Computed values

Crystal & Symmetry & Case & Functional & Remark & Result & observed \\
\hline
nickel monosilicide & - & thin (001)-oriented layer, ≈11 Å thick, Ni → Pd substitution at the outermost Ni sites & r²SCAN & - & work function φ 4.6 eV & - \\
β-manganese dioxide & - & - & PBE & not the ground state & maximum local spin moment 2.423 Bohr magnetons & ordered moment 2.34 μB (for Mn) \\
rhodium dioxide & P4$_{2}$/mnm & neutral vacancy on the rhodium sublattice ($\mathrm{V_{Rh}}$), 24-atom simulation cell & PBE & - & mean density of states in a window of roughly ±0.4 eV centred on E$_{F}$ 0.672 states/eV per atom & - \\
rhombohedral antimony & R$\bar{3}$m & substitutional bismuth dopant ($\mathrm{Bi_{Sb}}$), 1 out of 32 & r²SCAN & - & energy of substitution 0.0 eV & - \\
Zr$_{4}$Ru$_{2}$N & Fd$\bar{3}$m & tungsten incorporated on the zirconium sublattice ($\mathrm{W_{Zr}}$) (6-fold site), 1 out of 16 & r²SCAN & doubtful & energy of substitution 0.8 eV & - \\
PdSe2 & Pa-3 & (010) surface, 6.3 Å film & PBEsol & - & average nearest-neighbour interatomic distance 2.463 Å; height difference between the highest and lowest nuclei in the film 4.628 Å; shortest interatomic contact 2.436 Å & - \\
niobium diselenide & P6$_{3}$/mmc & 2D slab, 1-layer slab & PBE+D3(BJ) & doubtful & cleavage energy E$_{cl}$ 0.7 J m-2 & - \\
rock salt zirconium nitride & - & (110) facet, 19.3 Å thick film & PBEsol & - & work function φ 2.9 eV & ZrN (Fm-3m): work function 3.9 eV \\